Calculations on WMo (Cmmm) with PBEsol yield a lattice parameter a of 3.139 Å, a cell length b of 4.445 Å, a unit cell dimension c of 4.447 Å, a density of 14.97 g/cm3, an average nearest-neighbor distance of 2.721 Å and a shortest bond length from Mo to its first coordination sphere of 2.721 Å.
Calculations on CaCrNbO5 (C2/c) with PBE+U yield a lattice parameter a of 6.737 Å, a cell length b of 9.555 Å, a unit cell dimension c of 7.499 Å and a conventional-cell β of 114.1 deg.
Calculations on LiBiZr2O6 (C2/m) with PBEsol yield a lattice parameter a of 17.11 Å, a cell length b of 3.702 Å, a unit cell dimension c of 11.27 Å, a density of 5.824 g/cm3, an average nearest-neighbor distance of 2.004 Å and a conventional-cell β of 127.8 deg.
As measured, RbOH (P21/m) has a density of 3.2 g/cm³ (298 K). Calculations on RbOH (P2_1/m) with PBE yield a lattice parameter a of 4.223 Å, a cell length b of 4.239 Å, a unit cell dimension c of 6.357 Å, a density of 3.088 g/cm3, an average nearest-neighbor distance of 1.581 Å and a conventional-cell β of 104.5 deg.
With rVV10, we obtain for WMo3O12 (Pm) (+0.5% biaxial strain in the (001) plane) a lattice parameter a of 3.926 Å, a cell length b of 3.749 Å, a unit cell dimension c of 14.05 Å, a density of 5.329 g/cm3, an average nearest-neighbor distance of 1.785 Å and a shortest bond length from W to its first coordination sphere of 1.711 Å.
Calculations on AlGa2P3O12 (C2) (+1% uniaxial strain along [010]) with PBE yield a lattice parameter a of 8.702 Å, a cell length b of 5.073 Å, a unit cell dimension c of 11.19 Å, a density of 3.036 g/cm3, an average nearest-neighbor distance of 1.588 Å and a shortest bond length from P to its first coordination sphere of 1.538 Å.
With PBE, we obtain for Co2IrNiAs2 (P-62m) a lattice parameter a of 6.424 Å, a unit cell dimension c of 6.631 Å, a density of 10.90 g/cm3, an average nearest-neighbor distance of 2.382 Å, a shortest bond length from Co to its first coordination sphere of 2.441 Å and a first-shell Co bond distance (max.) of 2.925 Å.
With r2SCAN, we obtain for NbSiC2 (P3m1) (+2.4% uniaxial strain along [0001]) a lattice parameter a of 3.190 Å, a unit cell dimension c of 16.85 Å, a density of 4.864 g/cm3, an average nearest-neighbor distance of 1.983 Å, a shortest bond length from C to its first coordination sphere of 1.914 Å and a first-shell C bond distance (max.) of 2.223 Å.
Calculations on Ti2Co3Ag (R-3m) with PBE yield a lattice parameter a of 4.782 Å, a unit cell dimension c of 12.69 Å, a density of 7.543 g/cm3 and an average nearest-neighbor distance of 2.543 Å.
In the lab, Cr2Se3 (R-3) shows a = 6.25, c = 17.28 Å (diffraction). In the lab, Cr2Se3 (M (monoclinic, I2/m), C2/m) shows a density of 5.84 g/cm³ (X-ray density). With PBE, we obtain for rhombohedral Cr2Se3 a lattice parameter a of 6.345 Å, a unit cell dimension c of 17.61 Å, a density of 5.531 g/cm3 and an average nearest-neighbor distance of 2.523 Å.
With rVV10, we obtain for ZrPtS4 (C2/m) a lattice parameter a of 12.82 Å, a cell length b of 3.654 Å, a unit cell dimension c of 6.033 Å, a density of 5.356 g/cm3, an average nearest-neighbor distance of 2.487 Å and a conventional-cell β of 114.6 deg.
With PBE, we obtain for Au2PbSnO4 (P-3m1) (at 5 GPa) a lattice parameter a of 3.493 Å, a unit cell dimension c of 12.59 Å, a density of 9.787 g/cm3, an average nearest-neighbor distance of 2.086 Å, a shortest bond length from Au to its first coordination sphere of 1.987 Å and a first-shell Au bond distance (max.) of 2.060 Å.
When Ba2SnO4 (I4/mmm) is measured, the density is 6.4 g/cm³ (nanostructure, experimental, nanocrystalline powder, hydrostatic in toluene). When unstrained Ba2SnO4 (I4/mmm) is measured, a = 4.13, c = 13.27 Å. With PBE, we obtain for K2NiF4-type Ba2SnO4 (-3.6% biaxial strain in the (001) plane) a lattice parameter a of 4.058 Å, a unit cell dimension c of 13.78 Å, a density of 6.694 g/cm3, an average nearest-neighbor distance of 2.257 Å, a shortest bond length from Sn to its first coordination sphere of 2.029 Å and a first-shell Sn bond distance (max.) of 2.130 Å.
With r2SCAN, we obtain for ZrMoN2 (R-3m) a lattice parameter a of 3.198 Å, a unit cell dimension c of 14.98 Å, a density of 8.081 g/cm3, an average nearest-neighbor distance of 2.228 Å, a shortest bond length from N to its first coordination sphere of 2.228 Å and a first-shell N bond distance (max.) of 2.230 Å.
Calculations on Ge7Si (Pmm2) (-1.5% biaxial strain in the (100) plane) with PBEsol yield a lattice parameter a of 4.032 Å, a cell length b of 7.877 Å, a unit cell dimension c of 5.559 Å, a density of 5.046 g/cm3, an average nearest-neighbor distance of 2.411 Å and a shortest bond length from Si to its first coordination sphere of 2.385 Å.
With PBEsol, we obtain for KTlAl2F8 (Cmmm) (-1% biaxial strain in the (001) plane) a lattice parameter a of 7.106 Å, a cell length b of 7.107 Å, a unit cell dimension c of 6.288 Å, a density of 4.700 g/cm3, an average nearest-neighbor distance of 1.976 Å and a shortest bond length from K to its first coordination sphere of 2.856 Å.
Calculations on TbMn2S4 (Cccm) with PBE yield a lattice parameter a of 5.986 Å, a cell length b of 9.600 Å and a unit cell dimension c of 9.811 Å.
With PBEsol, we obtain for BAlNP (R3m) (-1% biaxial strain in the (0001) plane) a lattice parameter a of 3.127 Å, a unit cell dimension c of 15.94 Å, a density of 3.055 g/cm3, an average nearest-neighbor distance of 1.758 Å, a shortest bond length from N to its first coordination sphere of 1.589 Å and a first-shell N bond distance (max.) of 1.589 Å.
Calculations on Fe3Ge2 (P-6m2) with PBEsol yield a lattice parameter a of 3.940 Å, a unit cell dimension c of 4.829 Å, a density of 8.000 g/cm3 and an average nearest-neighbor distance of 2.345 Å.
In the lab, unstrained TiAl (P4/mmm) shows a density of 3.8 g/cm³ (given as specific gravity). With PBEsol, we obtain for TiAl (P4/nmm) (+2% uniaxial strain along [110]) a lattice parameter a of 2.957 Å, a unit cell dimension c of 7.395 Å, a density of 3.844 g/cm3, an average nearest-neighbor distance of 2.737 Å, a shortest bond length from Ti to its first coordination sphere of 2.737 Å and a first-shell Ti bond distance (max.) of 2.957 Å.
When ZnS (P63mc) is measured, a = 3.82, c = 12.48 Å (4H). When ZnS (phase not stated) is measured, the density is 4100 kg/m³, or 4.1 g/cm³ (Ag-activated scintillator). With PBEsol, we obtain for 4H-ZnS (P6_3mc) a lattice parameter a of 3.786 Å, a unit cell dimension c of 12.40 Å, a density of 4.205 g/cm3 and an average nearest-neighbor distance of 2.320 Å.
With LDA, we obtain for Cr5Te8 (C2/m) (+1% biaxial strain in the (001) plane) a lattice parameter a of 11.31 Å, a cell length b of 7.796 Å, a unit cell dimension c of 8.694 Å, a density of 7.268 g/cm3, an average nearest-neighbor distance of 2.638 Å and a shortest bond length from Cr to its first coordination sphere of 2.622 Å.
With r2SCAN, we obtain for AuAg2CuIn (R3m) (at 6 GPa) a lattice parameter a of 2.943 Å, a unit cell dimension c of 33.20 Å, a density of 11.82 g/cm3, an average nearest-neighbor distance of 2.733 Å, a shortest bond length from In to its first coordination sphere of 2.705 Å and a first-shell In bond distance (max.) of 2.943 Å.
Calculations on Al4TeSeS2 (P3m1) (-0.75% uniaxial strain along [1-100]) with PBE+D3(BJ) yield a lattice parameter a of 3.705 Å, a unit cell dimension c of 16.17 Å, a density of 3.255 g/cm3, an average nearest-neighbor distance of 2.434 Å, a shortest bond length from S to its first coordination sphere of 2.357 Å and a first-shell S bond distance (max.) of 2.365 Å.